rhombohedral Ge2Bi2Te5 in R3m, uniaxial strain ε = -0.5% along [1-100]
functional: rev-vdW-DF2
length of lattice vector a: 4.273 angstrom
c-axis lattice parameter: 54.02 angstrom
crystallographic density D_x: 6.983 g/cm³
mean nearest-neighbor separation: 2.983 angstrom
shortest Bi–neighbor distance in the first coordination shell: 3.049 angstrom
maximum distance from Bi to its first-shell neighbors: 3.290 angstrom
observed: unstrained Ge2Bi2Te5 (trigonal, P-3m1): density = 7.17 g/cm³ (293 K, from X-ray cell)

hexagonal LaPd5 in P6/mmm, biaxial ε_∥ = -3%, (0001) plane
functional: r²SCAN
length of lattice vector a: 5.188 angstrom
c-axis lattice parameter: 4.584 angstrom
crystallographic density D_x: 10.43 g/cm³
mean nearest-neighbor separation: 2.709 angstrom
shortest Pd–neighbor distance in the first coordination shell: 2.594 angstrom
maximum distance from Pd to its first-shell neighbors: 2.738 angstrom
observed: unstrained LaPd5 (P6/mmm): a = 5.3, c = 4.431 Å (diffraction)

tetragonal KBa2V2O7 in I4mm
functional: PBE+U
length of lattice vector a: 3.953 angstrom
c-axis lattice parameter: 21.67 angstrom

orthorhombic Pb2TiSnO6 in Pmm2
functional: GGA-PBE
length of lattice vector a: 4.034 angstrom
cell length b: 8.003 angstrom
c-axis lattice parameter: 4.277 angstrom
crystallographic density D_x: 8.141 g/cm³
mean nearest-neighbor separation: 2.065 angstrom
shortest Sn–neighbor distance in the first coordination shell: 2.030 angstrom